Within DFT-r2SCAN, trigonal Ni₂CeLaP₂ (space group P3̄m1, no. 164) is found to have a shear modulus of 56 GPa and a Young's modulus of 144 GPa. tetragonal CoRbO₂ (space group I4̄2d, no. 122) was studied in DFT-r2SCAN, where its calculated band gap equals 0.26 eV. tetragonal Al₂HgS₄ (space group I4̄, no. 82) was studied in DFT-r2SCAN, where its formation energy equals -0.99 eV per atom. Within DFT-r2SCAN, monoclinic VYSr₂O₆ (space group P2₁/c, no. 14) is found to have a density of 5.18 g/cm³ and a cohesive energy of 6.13 eV/atom. monoclinic MgH₂SO₄F₂ (space group P2₁/c, no. 14) was studied in DFT-r2SCAN, where its electronic permittivity by r2SCAN equals 2.03. Within r2SCAN+rVV10, NaNO3 (space group Pnma) is found to have a volume of 11.5 Å³ per atom. Measurements on NaNO3 (R-3c) find a volume of 12.48 Å³/atom (293 K, diffraction). Within r2SCAN+U, monoclinic FeCuRbF₇ (space group C2, no. 5) is found to have a formation energy of -2.38 eV per atom. orthorhombic WPO₄ (space group Amm2, no. 38) was studied in DFT-r2SCAN, where its net magnetic moment equals 0.00 μB per atom. Cr3GeN (space group P-421m) was studied in DFT-PBEsol (remark: the magnetic order is undecided), where its largest atomic moment equals 0.41 μB, its magnetisation equals 0.10 T and its size of the spin polarisation at Fermi level equals 15 %. Nb4Ir4Be3Ga4 (space group P-43m) was studied in DFT-r2SCAN, where its volume equals 14.8 Å³ per atom. Within DFT-r2SCAN, CaSc2ThO6 (space group Pmn21) is found to have a net magnetic moment of 0.00 μB per atom. cubic TcURb₂O₆ (space group Fm3̄m, no. 225) was studied in r2SCAN+U, where its calculated band gap equals 0.76 eV. Gd2IrIn8 (space group P4/mmm) was studied in DFT-r2SCAN, where its volume equals 23.7 Å³ per atom. Within r2SCAN+rVV10, cubic ZnKAs (space group P2₁3, no. 198) is found to have a formation energy of -0.50 eV per atom. hexagonal Fe₂Ta₃Si₃C (space group P6₃/mcm, no. 193) was studied in DFT-PBE, where its net magnetic moment equals 0.00 μB per atom. Within r2SCAN+U fit to orders, mean field, orthorhombic Cr₂CsF₆ (space group Imma, no. 74) is found to have a mean-field Curie temperature by the fit to orders of 75 K. tetragonal PuTlO₃ (space group P4/mbm, no. 127) was studied in DFT-r2SCAN, where its formation energy equals -2.34 eV per atom. Within r2SCAN+rVV10, rhombohedral NaAs₂O₃Cl (space group R3m, no. 160) is found to have a net magnetic moment of 0.00 μB per atom. monoclinic Hf₂CrCN₂ (space group C2/m, no. 12) was studied in DFT-r2SCAN, where its calculated band gap equals 0.00 eV. cubic lead chloroiodide (space group F4̄3m, no. 216) was studied in DFT-HSE06, where its calculated band gap equals 3.24 eV. Within DFT-r2SCAN, δ-niobium(III) nitride is found to have a density of 8.27 g/cm³, an energy above competing phases of 225 meV/atom, a cohesive energy of 6.72 eV/atom and a states at Fermi level of 0.43 per eV per atom. Experiment gives it a density of 8.4 g/cm³ (fcc, 298 K) and a cohesive energy of 7.49 eV per atom (NaCl type). BiSI (space group I4/m) was studied in DFT-r2SCAN, where its density equals 4.41 g/cm³, its energy above competing phases equals 34 meV/atom and its cohesive energy equals 2.62 eV/atom. When BiSI (Pnma) is measured, the density is 6.87 g/cm³ (298 K, X-ray). Within r2SCAN+U, cubic lanthanum nickel manganese oxide (space group Fm3̄m, no. 225) is found to have a calculated band gap of 1.58 eV. Experimentally, La2NiMnO6 (phase not stated) has a band gap of 1.08 eV (direct). Within DFT-HSE06, PbAl2O4 (space group Ama2) is found to have a calculated band gap of 4.96 eV. cubic Pt₃U₃Sb₄ (space group I4̄3d, no. 220) was studied in DFT-PBE, where its volume equals 23.2 Å³ per atom. rhombohedral VMgO₂ (space group R3̄m, no. 166) was studied in DFT-r2SCAN, where its largest atomic moment equals 2.08 μB, its magnetisation equals 0.00 T and its lead of parallel spins over the best other order equals -343 meV per magnetic atom. Within r2SCAN+rVV10, In2SnTe4 (space group I422) is found to have a density of 6.10 g/cm³, an energy above competing phases of 77 meV/atom and a cohesive energy of 2.98 eV/atom. orthorhombic AlMgSc₂C₄ (space group Immm, no. 71) was studied in DFT-r2SCAN, where its shear modulus equals 114 GPa and its Young's modulus equals 274 GPa. Within r2SCAN+rVV10, triclinic C₃H₄O₂Se (space group P1̄, no. 2) is found to have a net magnetic moment of 0.00 μB per atom. tetragonal Ag₂BaGe₂ (space group I4/mmm, no. 139) was studied in DFT-PBEsol, where its formation energy equals -0.38 eV per atom. Within DFT-r2SCAN, Li4CrMn2P3 (space group P4/nmm) is found to have a density of 3.13 g/cm³, an energy above competing phases of 58 meV/atom, a cohesive energy of 3.29 eV/atom and a states at Fermi level of 0.23 per eV per atom. Within DFT-PBE, Li5ScCu2 (space group P4/mmm) is found to have a formation energy of -0.07 eV per atom.